First-principles data

PET-OMAD-S (machine-learned potential) run on rocksalt yttrium nitride (Fm-3m) finished: volume = 14.3 Å³ per atom; vs experimental value: volume = 14.50 Å³/atom (diffraction)
PET-MAD-S 1.6 (machine-learned potential) run on hexagonal CaAuAs (P-6m2), +1.5% uniaxial strain along [1-100] finished: volume = 22.9 Å³ per atom
DFT (r2SCAN) run on rhombohedral ordered Cd0.25Zn0.75O (R-3m) finished: formation energy = -1.43 eV per atom
DFT-PBEsol run on NbAuAl (P63/mmc) finished: volume = 16.4 Å³ per atom
PET-OMat-S+D3(BJ) (machine-learned potential) run on trigonal TePBr (P3m1) finished: shear modulus (Hill average) = 14.95 GPa, Young's modulus (Hill average) = 38.80 GPa, elastic constant C11 = 68.67 GPa, elastic constant C12 = 27.94 GPa, elastic constant C13 = 16.89 GPa, elastic constant C33 = 40.61 GPa
DFT (r2SCAN) run on tetragonal Ta2CuAl5 (P4/mmm), on the lattice of Mo2CuAl5 finished: resistivity from phonons at 300 K (in the basal plane) = 71.67 μΩ cm, resistivity from phonons at 300 K (along c) = 43.97 μΩ cm, electron-phonon coupling constant λ = 0.483, electrons' mean free path at 300 K = 3.146 nm
HISS+SOC run on monoclinic barium metaniobate (BaNb2O6) (C2/m) finished: theoretical smallest direct gap = 6.036 eV, hole mass (harmonic mean over directions) = 1.318 m_e, shear modulus (Hill average) = 46.42 GPa, Young's modulus (Hill average) = 120.0 GPa, Poisson's ratio (Hill average) = 0.292, longitudinal speed of sound in a polycrystal = 5.628 km/s; vs experimental value: BaNb2O6 (C2221): band gap = 3.84 eV (powder, diffuse reflectance)
BEEF-vdW run on orthorhombic Mg2Pb4S5Se (Pmm2) finished: volume = 25.2 Å³ per atom
DFT (LDA) run on monoclinic In4NP2As (Pm) (remark: doubtful: it includes the strain energy of another functional's geometry) finished: formation energy = -0.10 eV per atom
DFT (r2SCAN) run on HPbSeCl (C2/m), +3% biaxial strain in the (001) plane, other dimensions held finished: theoretical band gap = 2.04 eV
DFT-PBEsol run on orthorhombic CoCuSn8 (C222) (remark: without LO-TO splitting) finished: highest zone-center phonon = 198 cm⁻¹
HISS run on Sc4Sb3Se (Cmmm) finished: theoretical band gap = 0.00 eV
PET-MAD-S 1.6 (machine-learned potential) run on Rb3YI6 (R-3) finished: shear modulus (Hill average) = 4.33 GPa, Young's modulus (Hill average) = 11.30 GPa, elastic constant C11 = 16.83 GPa, elastic constant C12 = 8.84 GPa, elastic constant C13 = 5.65 GPa, elastic constant C33 = 14.06 GPa
hybrid DFT (HSE06) run on rhombohedral Cd2Zn3S3Se2 (R3m) finished: theoretical band gap = 1.81 eV
DFT (r2SCAN) run on orthorhombic Sc6Li2CdGa3 (Immm) finished: formation energy = -0.44 eV per atom
MACE-MPA-0 (machine-learned potential) run on tetragonal NbPd4 (I4/m) (remark: without LO-TO splitting) finished: highest zone-center phonon = 184 cm⁻¹
MACE-MPA-0 (machine-learned potential) run on hexagonal TaRuCo (P63/mmc), -1.5% uniaxial strain along [0001] finished: energy relative to the unstrained cell = 3.715 meV/atom, uniaxial stress, positive in tension = -5.717 GPa
DFT (r2SCAN) run on tetragonal Cu2InGaS4 (I-42m) finished: lowest optical phonon at the zone centre (negative if imaginary) = 72.72 cm⁻¹, mean lattice thermal conductivity at 300 K = 8.559 W/(m K), lattice thermal conductivity across the c axis at 300 K = 8.912 W/(m K), lattice thermal conductivity along the c axis at 300 K = 7.854 W/(m K), mean lattice thermal conductivity at 300 K with a single isotope of each element = 8.604 W/(m K)
PET-OMAD-S (machine-learned potential) run on rhombohedral ZnCd4S2Se3 (R3m), -1% biaxial strain in the (0001) plane (remark: without LO-TO splitting) finished: highest zone-center phonon = 296 cm⁻¹
HISS run on tetragonal Li2AlInSe4 (I-4) finished: lowest optical phonon at the zone centre (negative if imaginary) = 75.29 cm⁻¹
DFT-PBEsol run on trigonal Sc2CuGa3 (P3m1), on the lattice of Sc2AuGa3 finished: resistivity times mean free path, ρλ (along c) = 72.07 10⁻¹⁶ Ω m²
DFT (r2SCAN) run on tetragonal Ti2CuGe (P4/mmm), -1% biaxial strain in the (001) plane finished: lowest optical phonon at the zone centre (negative if imaginary) = 126.6 cm⁻¹
DFT-PBEsol run on Ni2AuSn (Cmcm) finished: lowest optical phonon at the zone centre (negative if imaginary) = 54.01 cm⁻¹, electron-phonon coupling constant λ = 0.304, electrons' mean free path at 300 K = 7.751 nm
PET-OMat-S+D3(BJ) (machine-learned potential) run on rhombohedral ordered In0.2Al0.8N (R-3m) finished: shear modulus (Hill average) = 168.5 GPa, Young's modulus (Hill average) = 416.1 GPa, elastic constant C11 = 517.9 GPa, elastic constant C12 = 176.7 GPa, elastic constant C13 = 96.71 GPa, elastic constant C33 = 575.9 GPa